Compound	Space group	experiment	Theory	Result
TiAs2Se2S3	C2	-	vdW-DF-cx	atomic volume 22.0 Å^3/atom
spinel magnesium chromite	-	bulk modulus = 189 GPa (spinel)	r²SCAN	bulk modulus B0 188 GPa
NaTl2LuF6	C2/m	-	r²SCAN	magnetic moment 0.00 Bohr magnetons per atom
full-Heusler Sr2AuBi	-	-	r²SCAN+rVV10	magnetic moment 0.00 Bohr magnetons per atom
Ti3Re3Si2B	P-62m	-	r²SCAN	ΔHf -0.78 eV/atom
NbSeI3	C2/c	-	HSE	calculated energy band gap 1.53 eV
Hg3Se2Br2	I213	Hg3Se2Br2 (C2/m): band gap = 2.22 eV (direct)	HSE	calculated energy band gap 2.63 eV
Rb5S2Cl	P21/c	-	HSE	calculated energy band gap 2.84 eV
elpasolite cesium sodium lanthanum chloride	Fm-3m	-	r²SCAN+rVV10	atomic volume 32.2 Å^3/atom
SiH4F2·H2O	P21	-	r²SCAN+D4	magnetic moment 0.00 Bohr magnetons per atom
LiNi2O4	P2/m	-	r²SCAN+U	ΔHf -1.19 eV/atom
Na2PtH4	I4/mmm	-	DD-RSH-CAM with spin-orbit coupling	calculated energy band gap 4.56 eV
Ag2InGaTe4	I-4	-	HSE	magnetic moment 0.00 Bohr magnetons per atom
Cd2SnSe4	P1	-	HSE	calculated energy band gap 1.50 eV
ScNb5Mn6Ga	R3m	-	r²SCAN	ρ_calc 7.34 g/cm3; energy relative to the most stable decomposition products 17 meV per atom; cohesive energy of the solid 4.60 eV/atom; density of states at the Fermi energy 0.85 per eV per atom
Ba2HfZrTe6	Pmc21	-	r²SCAN+rVV10	ρ_calc 6.51 g/cm3; energy relative to the most stable decomposition products 0 meV per atom; cohesive energy of the solid 4.67 eV/atom
ordered In0.2Al0.8P	Pna21	-	DD-RSH-CAM with spin-orbit coupling	calculated minimum direct energy gap less the fundamental gap with the dielectric-dependent range-separated hybrid DD-RSH-CAM 0.02 eV
barium zirconium borate	R-3	-	GGA-PBE	calculated smallest direct band-gap energy Eg,dir 4.32 eV
Mn2Ir2Al	I4/mmm	-	r²SCAN	magnetic moment 0.00 Bohr magnetons per atom
double perovskite barium gadolinium niobate	I4/m	-	GGA-PBE	ρ_calc 6.60 g/cm3; energy relative to the most stable decomposition products -27 meV per atom; cohesive energy of the solid 6.38 eV/atom
grattarolaite (Fe3O3(PO4))	-	-	GGA-PBE	calculated energy band gap 0.83 eV
Ir2NbGa	P63/mmc	-	GGA-PBE	magnetic moment 0.00 Bohr magnetons per atom
KBPO4F	Cc	-	r²SCAN0	ΔHf -2.74 eV/atom
KLaTe4	P4/nbm	-	r²SCAN	energy released on O2 uptake 6.65 eV per molecule; relative mass taken up as O2 in the first step 1.4 %